DFT results

- Zn$_{2}$STe (R3m): HSE06@PBE calculated bandgap 1.11 eV; vs expt.: ZnS0.5Te0.5 (alloy): band gap 2.36 eV
- InSiS$_{3}$ (P$\bar{3}$1m), two-dimensional structure, layer count 3: HSE06+D3 calculated bandgap 2.55 eV
- LaPtAuAl$_{2}$ (P4/nmm), (100) surface, 6.6 Å thick layer: HSE06 calculated bandgap 0.00 eV
- ThCr2Si2-type SrRh$_{2}$As$_{2}$, (100) surface, 6.0 Å thick layer: HSE06 calculated bandgap 0.00 eV
- CdHgSSe (P3m1), (11$\bar{2}$0) surface, 10.6 Å thick layer: HSEsol calculated bandgap 1.73 eV
- BaRuZnP (P4/nmm), (100) surface, 5.9 Å thick layer: HSE06 calculated bandgap 0.00 eV
- rubidium nickel tribromide (RbNiBr$_{3}$) (P6$_{3}$/mmc), (11$\bar{2}$0) surface, 14.5 Å thick layer: HSEsol (remark: not the ground state) calculated bandgap 3.03 eV
- In$_{2}$GaTe$_{2}$Se (I4mm): r²SCAN calculated bandgap 0.00 eV
- MgMnAu$_{2}$, (110)-oriented film, t ≈ 9 Å, outermost Mg atoms replaced with Cd: HSE03 calculated bandgap 0.00 eV
- Cd$_{2}$ZnSeTe$_{2}$ (I$\bar{4}$m2), (100) surface, 6.6 Å thick layer: HSE06 calculated bandgap 2.19 eV
- AlB2-type VB2 (P6/mmm), (10-11) surface, 15.6 Å film: LDA calculated bandgap 0.00 eV; vs expt.: bulk VB2 (P6/mmm): band gap 0 eV (a metal, no gap)
- Ti4Co3Ni (Amm2): HSEsol calculated bandgap 0.00 eV
- LaBiO$_{2}$Te (I4mm), (100) surface, 4.0 Å thick layer: r²SCAN calculated bandgap 1.95 eV
- Sc$_{3}$Zn$_{2}$Ga (P4/mmm): r²SCAN calculated bandgap 0.00 eV
- red lead (Pb$_{3}$O$_{4}$): HSE06 calculated bandgap 2.08 eV; vs expt.: band gap 2.1 eV (powder, optical)
- LaRhGa, (10-10) film, about 12 Å thick (on the ordered crystal's own axes), with Zr for the outermost La: HSE06 calculated bandgap 0.00 eV
- AcLaS$_{4}$ (Cm), (010) surface, 12.9 Å thick layer: vdW-DF-cx calculated bandgap 1.73 eV
- Cs2AgBiI4Br2 (I4/mmm): HSE06@PBE calculated bandgap 1.59 eV
- Nb$_{2}$Co$_{2}$In (P4/mbm): HSE06 calculated bandgap 0.00 eV
- OsAl (Pm-3m), (110) surface, 8.5 Å film: HSEsol calculated bandgap 0.00 eV; vs expt.: bulk OsAl (Pm-3m): band gap 0 eV (a metal, no gap)
- CsHgBrI2 (P21/m), (010) surface, 13.4 Å film: v2-sregTM calculated bandgap 2.54 eV
- U$_{2}$Fe$_{2}$Sn (P4/mbm): PBEsol+SOC calculated bandgap 0.00 eV
- Co$_{3}$NiCu$_{2}$ (P$\bar{6}$m2), (11$\bar{2}$0) surface, 6.2 Å thick layer: r²SCAN calculated bandgap 0.00 eV
- Ta2NbO6 (P42/mnm), (100) surface, 9.9 Å film: PBEsol calculated bandgap 0.25 eV
- HfTiTe2 (P-62m): LDA calculated bandgap 0.00 eV
- Co3IrAl4 (Im-3m): PBEsol+DMFT calculated bandgap 0.00 eV
- Pd$_{4}$Cu$_{5}$ (I4/mmm), (110) surface, 11.3 Å thick layer: BEEF-vdW calculated bandgap 0.00 eV
- SrMg$_{2}$Rh (R3m), (11$\bar{2}$0) surface, 6.9 Å thick layer: HISS calculated bandgap 0.00 eV
- CaHgSn (P6$_{3}$mc): r²SCAN+SOC calculated bandgap 0.00 eV
- ScGaO$_{3}$ (P6$_{3}$/mmc), (10$\bar{1}$0) surface, 11.4 Å thick layer: HSE06 calculated bandgap 2.61 eV
- NiAu$_{6}$Cu$_{5}$ (Immm): HSE06 calculated bandgap 0.00 eV
- MgTi5N6 (C2/m), (010) surface, 13.4 Å film: HSE12s calculated bandgap 0.00 eV